Calculations on LuCo3B2 (No. 191) with BEEF-vdW yield a lattice parameter a of 4.959 Å and a unit cell dimension c of 3.029 Å. Measurements on LuCo3B2 (P6/mmm) find a = 4.959, c = 3.035 Å (298 K).

Calculations on ErBiW2O9 (Pnma) with GGA-PBEsol yield a lattice parameter a of 31.915 Å, a unit cell dimension b of 5.620 Å and a unit cell dimension c of 3.903 Å. In the lab, it shows a = 32.112, b = 5.64, c = 3.958 Å (293 K, diffraction, on the paper's own axes).

Calculations on B2 ScAg (Pm-3m) with HSE yield a lattice parameter a of 3.431 Å. In experiments on it, a = 3.412 Å (experimental lattice constant quoted from earlier work).

Calculations on Mn3Si (trimanganese silicide) (No. 225) with HSE06+D3 yield a lattice parameter a of 6.078 Å. When Mn3Si (Fm-3m) is measured, a = 5.72 Å (D0_3).

With r2SCAN+D4, we obtain for HoPO4 (I41/amd) a lattice parameter a of 6.842 Å and a unit cell dimension c of 5.984 Å. In the lab, HoPO4 (I41/amd) shows a = 6.901, c = 6.031 Å (zircon).

With revTPSS, we obtain for FeSi2 (Cmce) a lattice parameter a of 9.729 Å, a unit cell dimension b of 7.701 Å and a unit cell dimension c of 7.734 Å. In experiments on FeSi2 (Cmce), a = 9.863, b = 7.791, c = 7.833 Å (diffraction, on the paper's own axes).

Calculations on rock-salt MnO (Fm-3m) with BLYP yield a lattice parameter a of 4.485 Å. When it is measured, a = 4.446 Å (diffraction).

Calculations on YAB (YAB) with GGA-PBEsol yield a lattice parameter a of 9.300 Å and a unit cell dimension c of 7.209 Å. When it is measured, a = 9.286, c = 7.231 Å (huntite-type trigonal, single crystal, 296 K, hexagonal setting, single-crystal X-ray diffraction).